First-principles data

- α-quartz SiO2 (P3121): PW91 average volume per atom 12.8 Å^3/atom [experimental value: volume = 12.62 Å³/atom (diffraction)]
- Ge$_2$Sb$_2$Te$_5$ (Cm): PBE average volume per atom 32.2 Å^3/atom
- tetradymite-type Sb$_2$SeTe$_2$, +3% uniaxial strain along [11-20]: r²SCAN+D4 energy difference ΔE with respect to the unstrained lattice 5.332 meV/atom, stress along the uniaxial loading direction (positive for tension) 1.821 GPa
- Sb2S3, sheet: r2SCAN electron affinity (EA) 5.14 eV
- ordered Si$_{0.5}$Ge$_{0.3}$Sn$_{0.2}$ (R3m), at 0.5 GPa: GFN1-xTB (tight binding) average volume per atom 24.2 Å^3/atom
- wurtzite GaAs (P63mc), -0.75% uniaxial strain along [0001]: PBE (remark: without LO-TO splitting) maximum zone-center phonon frequency (no LO-TO splitting) 248 1/cm [experimental value: GaAs (P63mc): highest zone-centre phonon = 267 cm⁻¹ (nanostructure, Raman scattering at room temperature)]
- hexagonal Cs₂ThF₆ (P-62m): PBEsol (remark: doubtful) direction-averaged hole mass m$_h$ (harmonic mean) 8.459 m₀
- NbWSi$_4$ (F222): PET-MAD-S 1.6 (machine-learned potential) average volume per atom 13.8 Å^3/atom
- Li$_3$Fe$_2$CoO$_6$ (C2/m): r2SCAN calculated band gap on the k-point mesh, which may exceed the true gap (0 if below 0.1 eV) 1.19 eV
- PbO, freestanding sheet, on the lattice of SnO: PBEsol mean distance to the closest neighbouring atom 2.281 Å, separation of the outermost nuclei along the surface normal 2.535 Å, average distance from the Pb site to its 4 nearest neighbors 2.281 Å
- Mg2TlAl (F-43m): PET-OMat-S (machine-learned potential) average volume per atom 22.7 Å^3/atom
- cinnabar-type HgTe: PBE cell parameter along the c axis 10.41 Å, calculated density 8.085 g cm⁻³, mean distance to the closest neighbouring atom 2.745 Å [experimental value: HgTe (coloradoite, F-43m): density = 8.07 g/cm³ (natural mineral, specific gravity)]